First-principles data

RbFeO2 (rubidium ferrite) (P2_12_12_1, orthorhombic); r²SCAN+U; largest local moment 3.67 Bohr magnetons; volume magnetization μ0M 0.00 T; energy gain of the FM state over the most stable alternative spin configuration -327 meV per magnetic atom; vs measured: RbFeO2 (Pbca): ordered moment 3.925 μB (for Fe, neutron powder diffraction)
Co4Pd (C2/c, monoclinic); r²SCAN+rVV10; magnetic moment per atom 1.55 μB/atom
BaCaPd2O5 (Cmcm, orthorhombic); r2SCAN meta-GGA; volumetric mass density 6.08 g/cm3; decomposition energy ΔEd (compound minus competing phases) 117 meV per atom; atomisation energy per atom 4.63 eV per atom; density of states at the Fermi energy 0.23 per eV per atom
Fe2Co4AlGe (Amm2); r2SCAN meta-GGA; average volume per atom 11.5 A^3/atom
Ti4FeCo (F-43m); r2SCAN meta-GGA; average volume per atom 14.9 A^3/atom
Ca2MnRuO6 (010) surface (P2_1/c, monoclinic); r2SCAN meta-GGA; vacuum work function 4.93 eV
BeB2O4 (Cc, monoclinic); HSE06 hybrid DFT; bulk modulus calculated with the HSE06 hybrid functional 253 GPa; shear modulus (HSE06) 181 GPa; modulus of elasticity (HSE06) 439 GPa
ZrNbMoN5 (Pnma, orthorhombic); r2SCAN meta-GGA; magnetic moment per atom 0.00 μB/atom
LaGeP2 (P21/m); r²SCAN+rVV10; E_f -0.82 eV per atom
InC (C2/m, monoclinic); r2SCAN meta-GGA; average volume per atom 16.8 A^3/atom
Cs2ZnSi (Cmcm); r2SCAN meta-GGA; volumetric mass density 3.92 g/cm3; decomposition energy ΔEd (compound minus competing phases) 15 meV per atom; atomisation energy per atom 1.96 eV per atom
CuBeSCl (R3m, rhombohedral); r2SCAN meta-GGA; E_f -0.90 eV per atom
Mn3IrB (Pm-3m); r2SCAN meta-GGA; average volume per atom 12.5 A^3/atom
Ca3Zn2S5 (10-14) surface (P3m1, trigonal); r2SCAN meta-GGA (remark: may be polar); surface energy 0.54 J m-2
ZrSnS4 (Imma, orthorhombic); r²SCAN+rVV10; volumetric mass density 4.00 g/cm3; decomposition energy ΔEd (compound minus competing phases) 71 meV per atom; atomisation energy per atom 4.71 eV per atom
Na4Mn2Sc3RhO10 (P3m1); HSE06 hybrid DFT; theoretical electronic band gap 2.80 eV